First-principles data

* MgCd4S5 (magnesium cadmium sulfide) (space group R3m), S_i, in the growth limit that most favours this defect: r2SCAN+rVV10 with HSE06 band edges formation energy for E_F in the middle of the band gap 1.23 eV
* Ba2As (barium arsenide) (space group I4/mmm), (110) slab, a half layer of Ba termination above BaAs: r2SCAN+rVV10 specific surface energy 0.4 J/m²
* Ti3Ni4Sb4 (space group I-42m), (101) surface, ending in Ni over TiSb and Ni, from the bulk band edges: HSE electron affinity 3.8 eV
* Na2 O8 P1 Tm1 W1 (space group Ibca), (001) slab, 2 O termination above W, from the bulk band edges: HSE (remark: 4f levels left out) electron affinity 2.3 eV
* Na2PdO2 (sodium palladium oxide) (space group Immm), Cl_O: r2SCAN with HSE06 band edges (remark: further charges may be stable) no. of unpaired electrons for defect charge +1 0.00, no. of unpaired electrons for defect charge 0 1
* diamond-cubic Ge (space group Fd-3m), Al on Ge's site next to Bi on Ge's site: HSE binding energy for Fermi energy at the valence band edge (energy cost of separating the pair) 0.41 eV, binding energy for Fermi energy at mid-gap (energy cost of separating the pair) 0.41 eV, binding energy for Fermi energy at the conduction band edge (energy cost of separating the pair) 0.41 eV, binding energy for neutral defects (energy cost of separating the pair) 1.15 eV
* ZnZrNb2O8 (zinc zirconium niobium oxide) (space group P2), V_Nb, 1d site at (0.5, 0.89, 0.5): r2SCAN with HSE06 band edges (remark: further charges may be stable) (2+/3+) level relative to the valence band maximum 0.89 eV, (2+/3+) level's depth below the conduction band minimum 3.97 eV, (+/2+) level relative to the valence band maximum 1.06 eV, (+/2+) level's depth below the conduction band minimum 3.79 eV, (0/+) level relative to the valence band maximum 1.07 eV, (0/+) level's depth below the conduction band minimum 3.79 eV
* Mg4PdPt2Ag (space group R-3m), (0001) surface, ending in Ag over Mg: r²SCAN electron work function 4.0 eV
* F4 Mo1 O2 Rb2 (space group Ama2), V_F, Wyckoff position 8c at (0.07, 0.38, 0.74): r2SCAN with HSE06 band edges (0/+) level relative to the valence band maximum 4.17 eV, (0/+) level's depth below the conduction band minimum 0.94 eV
* orthorhombic BaSi2 (space group Pnma), Si vacancy, site 4c at 0.41 0.25 0.59: r2SCAN with HSE06 band edges zero-phonon line for electron capture in charge state +1 0.73 eV, relaxation energy for electron capture in charge state +1 0.20 eV, mean phonon energy E_ph for capture of an electron by the +1 charge state 31 meV, lower bound on the electron–phonon coupling strength (Huang–Rhys S) for electron capture at defect charge +1 6.3, classical CC-diagram barrier to nonradiative electron trapping by a defect of charge +1 0.36 eV, luminescence peak if a centre of charge +1 captures an electron radiatively 0.53 eV
* Pb6S5 (lead sulfide) (space group C2/m), (10-1) slab, Pb6S5 termination above Pb6S5: r2SCAN+rVV10 isotropic part of the surface stress tensor (positive for tension) -0.2 N/m
* monoclinic caesium tin chloride, (010) slab, SnCl termination above Cl, Cl and 2 Cs, from the bulk band edges: HSE electron affinity 2.9 eV; vs expt.: CsSnCl3 (Pm-3m): electron affinity = 3.47 eV (film, IPES aligned with DFT DOS)
* BaPtF6 (barium hexafluoridoplatinate(IV)) (space group R-3m), (10-10) slab, F termination above 2 F and BaPt, from the bulk band edges: r²SCAN electron affinity 5.0 eV
* YOF (yttrium oxide fluoride) (space group Pnma), (100) slab, F termination above Y: r²SCAN outward relaxation of surface F atoms relative to the slab center 0.09 angstrom
* niobium trisulphide-I, As_S, Wyckoff position 2i (0.04, 0.13, 0.84), at the chemical potential limit that most favours the defect: r2SCAN+rVV10 with HSE06 band edges E_f(q = +1, E_F = E_VBM) 0.24 eV, E_f(q = 0, E_F = E_VBM) 0.82 eV, E_f(q = -1, E_F = E_VBM) 1.80 eV
* Y-Fe-Al compound YFe2Al10 (space group Cmcm), Co in dilute solid solution: r²SCAN (remark: it replaces Fe) solution enthalpy at the solid solubility limit -0.13 eV, solute relaxation volume -2.0 Å³ per solute atom